Al4P2AsSb(11-20) surface (No. 160), 4.0 Å slab by r²SCAN+rVV10 → theoretical minimum direct band gap 2.284 eV
Al2NP(11-20) surface (No. 156), 3.5 Å slab by r2SCAN → theoretical minimum direct band gap 3.162 eV
WSSe (No. 164), 2D sheet, N = 3 layers by HSE06@PBE → theoretical minimum direct band gap 2.254 eV [measured: WSSe (alloy, P63/mmc): optical gap = 1.77 eV (1 layer, micro-photoluminescence peak)]
Ge2BiSbTe5(010) surface (No. 8), 12.3 Å slab by HSE06 (remark: doubtful: differences from other cells or methods may come from unequal k-meshes, smearings or other settings) → theoretical minimum direct band gap 1.211 eV